Computed values

Q: What does r2SCAN+SOC give for a (0 1 0)-oriented Sc$_5$MoN$_6$ surface (C2/m, no. 12) (9.3 Å thick)?
A: The calculated band gap is 0.00 eV.

Task: estimate the PBEsol result for Si$_4$CGe$_3$ (I$\bar{4}$2m, no. 121) (remark: doubtful: the gap is so narrow that the bands may be crossed or inverted).
Answer: calculated band gap 0.12 eV

Q: What does mTASK give for aluminum at the tin position in KSn$_2$I$_5$ (Fmmm, no. 69) (1-in-8 replacement)?
A: The calculated widest gap near the Fermi level is 1.893 eV and the calculated gap between filled and empty levels is 1.893 eV.

Q: What does PBEsol give for a (11$\bar{2}$0)-oriented Ca$_2$Cu$_3$ surface (P$\bar{3}$m1, no. 164) (8.2 Å thick)?
A: The surface energy is 0.93 J/m².

Task: estimate the MACE-MPA-0 (machine-learned potential) result for Y$_4$Ga$_2$O (I4/mmm, no. 139).
Answer: bulk modulus 71 GPa

Task: estimate the HSE06 result for ivsite (Na$_3$HS$_2$O$_8$).
Answer: calculated widest gap near the Fermi level 7.067 eV and calculated gap between filled and empty levels 7.067 eV

Q: What does HISS give for the (100) surface of CaAl2Se4 (I422) (14.9 Å film) (remark: doubtful: it includes the strain energy of another functional's geometry)?
A: The surface energy is 0.16 J/m².

Q: What does HSE06 give for TiNb$_5$Mo$_6$ (Immm, no. 71)?
A: The density of states within about 0.4 eV of the Fermi level is 0.756 states/eV per atom.

Q: What does PBEsol give for the (110) surface of Mg5Pd4Sn (P4/mmm) (6.6 Å film)?
A: The surface energy is 1.14 J/m².

Q: What does EV93 give for a (11$\bar{2}$0)-oriented Pt$_2$Zn$_4$AlSi surface (P$\bar{6}$m2, no. 187) (10.4 Å thick)?
A: The work function is 4.20 eV.

Task: estimate the HSE06 result for arsenic at the germanium position in Mg$_3$PdAl$_3$Ge$_2$ (P$\bar{6}$2m, no. 189) (doped with 8.33% arsenic).
Answer: density of states within about 0.4 eV of the Fermi level 0.167 states/eV per atom

Q: What does SCAN give for Y$_6$TaNbO$_{14}$ (C2, no. 5)?
A: The hole mass (harmonic mean over directions) is 1.855 m_e.

Task: estimate the PBEsol result for AlBiV$_2$O$_8$ (P$\bar{1}$, no. 2) (remark: doubtful).
Answer: electron effective mass 1.90 electron masses

Q: What does HSE06 give for ordered CdS$_{0.25}$Se$_{0.75}$ (P3m1, no. 156)?
A: The calculated widest gap near the Fermi level is 1.575 eV and the calculated gap between filled and empty levels is 1.575 eV.

Task: estimate the B3PW91 result for Cd$_3$ZnSSe$_3$ (Amm2, no. 38).
Answer: volume 26.7 Å³ per atom

Task: estimate the r²SCAN result for CrTiCN (P4mm, no. 99) (remark: doubtful).
Answer: shear modulus (Hill average) 180.9 GPa, Young's modulus (Hill average) 438.9 GPa, elastic constant C11 501.5 GPa, elastic constant C12 154.1 GPa, elastic constant C13 116.1 GPa and elastic constant C33 515.9 GPa

Q: What does HSEsol give for a (100) slab of Ta$_4$N$_5$ (≈14-Å-thick layer)?
A: The density of states within about 0.2 eV of the Fermi level is 0.218 states/eV per atom.

Q: What does LDA give for a (1 1 0)-oriented MnNiSn surface (F$\bar{4}$3m, no. 216) (6.1 Å thick) (remark: doubtful: it includes the strain energy of another functional's geometry)?
A: The surface energy is 1.60 J/m².

Task: estimate the PBEsol result for Sc$_2$S$_3$ (discandium trisulfide) (C2/c, no. 15).
Answer: calculated widest gap near the Fermi level 0.797 eV and calculated gap between filled and empty levels 0.797 eV
Experiment gives Sc2S3 (Fddd) a band gap of 2.53 eV (powder, diffuse reflection spectroscopy).

Task: estimate the HSE06 result for a (110) slab of Ta$_4$Rh (thickness ≈ 10 Å, indexed as {310} in the underlying cubic cell).
Answer: density of states within about 0.2 eV of the Fermi level 0.892 states/eV per atom

Task: estimate the TM result for palladium at the niobium position in Nb$_2$AlC MAX phase (P6$_3$/mmc, no. 194) (1-in-16 replacement) (remark: doubtful: it includes the strain energy of another functional's geometry).
Answer: substitution energy 2.30 eV

Q: What does WC give for a (1 1 1)-oriented MgGa$_3$ surface (Pm$\bar{3}$m, no. 221) (4.8 Å thick) (remark: doubtful: the k-mesh, or the interpolation on it, may be too coarse)?
A: The density of states within about 0.2 eV of the Fermi level is 0.412 states/eV per atom.

Task: estimate the HLE17 result for a sheet of NbW4S5Se5 (remark: doubtful).
Answer: work function 6.91 eV

Task: estimate the HSE06 result for gadolinium at the yttrium position in Y$_2$ScIn$_3$Se$_6$ (C2/m, no. 12) (1-in-6 replacement) (remark: doubtful).
Answer: calculated gap between filled and empty levels 1.021 eV